DFT results

1. YWB4 (Pbam): r²SCAN density 8.25 g/cm^3, decomposition energy (negative if stable) -44 meV per atom, cohesive energy of the solid 6.78 eV atom⁻¹
2. WSeS (tungsten sulfide selenide) (P-3m1): DD-r²SCANH with spin-orbit coupling calculated energy band gap 1.3 eV; vs experimental value: WSeS (P3m1): optical gap = 1.9 eV (film, 1 layer, 0 K, photoluminescence)
3. PtAg24Sn7 (Imm2): r²SCAN bulk modulus K 93 GPa
4. Cu2GeTeS2 (Imm2): r²SCANh atomic volume 21 Å³ per atom
5. Na2HfSi2O7(1-10) surface (P-1), atoms: as cut: r²SCAN+rVV10 ionization potential (semilocal DFT) 8.07 eV, electron affinity (semilocal DFT) 2.63 eV
6. Y4BeI5 (C2/m): r²SCAN+rVV10 calculated energy band gap 0.0 eV
7. Sc2TaRu5Si2 (P4/mbm): r²SCAN+rVV10 E_f -0.8 eV atom⁻¹
8. Nb3Te2 (I4/mmm): r²SCAN+D4 E_f -0.4 eV atom⁻¹